At the CAM-B3LYP level, orthorhombic SnO2 in Pbca (+0.5% biaxial strain parallel to (001)) shows an average volume per atom of 11.4 A^3/atom. In the lab, unstrained SnO2 (P42/mnm) shows a volume of 11.97 Å³/atom (diffraction).
According to r²SCAN, cubic CrFe4Co in F-43m has a min. optical phonon freq. at Γ (imag. as negative) of 113.9 cm^-1.
According to r²SCAN, Zn5Se4Te in I-4m2 (+1% biaxial strain in the (100) plane) (remark: without LO-TO splitting) has a highest optical phonon frequency at Γ of 232 cm^-1.
At the MACE-MPA-0 (machine-learned potential) level, CaIr2O6 in P-31m shows an E_form of -1.43 eV per atom.
At the PET-OMat-S (machine-learned potential) level, BeCu2BrCl3 in Cm (-2.4% biaxial strain in the (010) plane) shows an elastic strain energy of 4.048 meV per atom and a direction-averaged in-plane stress σ_ip (positive for tension) of -1.251 GPa.
According to r²SCAN, Sn2CuIn in P4/mmm has a DOS within ~0.2 eV of E_F of 0.410 states/eV per atom and a mean Fermi speed of 11.24 10⁵ m/s.
According to SevenNet-0+D3(BJ) (machine-learned potential), LiH3S2 in C2/m has a polycrystalline shear modulus in the Voigt-Reuss-Hill approximation of 4.68 GPa, a modulus of elasticity (Hill average) of 12.94 GPa, a maximum phonon frequency at Γ (simulation cell) of 2706 cm^-1 and a ν_VRH of 0.384.
At the r²SCAN level, monoclinic K3Lu3Se2S4 in C2/m shows an average volume per atom of 26.1 A^3/atom.
According to rigid-ion Morse (force field), SrCaSc4O8 in F-43m (+1.5% biaxial strain in the (110) plane) has a min. optical phonon freq. at Γ (imag. as negative) of 144.2 cm^-1.
According to r2SCANh, trigonal CaInVF6 in P312 has a total magnetic moment per atom of 0.22 μB/atom.
According to HSE06, CuInSn in P21/m has a calculated bandgap energy of 0.00 eV.
According to HSE06, triclinic MnAl2S2Se2 in P1 (remark: doubtful: two programs disagree under PBEsol) has a mean distance to the closest neighbouring atom of 2.327 angstrom and a ⟨d_NN⟩ (Al site, 4-fold coordination) of 2.329 angstrom.
At the r²SCAN level, NaScSTe in Cc shows a ⟨d_NN⟩ (Sc site, 2-fold coordination) of 2.469 angstrom.
According to LDA, monoclinic Te4Sb3AsCl4 in Cm has a direction-averaged hole mass m_h (harmonic mean) of 0.436 m0.
At the HSE06 level, tetragonal BaO2 (-1.5% biaxial strain parallel to (110)) shows an average volume per atom of 16.2 A^3/atom. Experimentally, unstrained BaO2 (I4/mmm) has a volume of 16.52 Å³/atom (diffraction).
At the WC level, tetragonal NaBeAs in P4/nmm (remark: doubtful) shows an electron effective mass of 0.34 m0.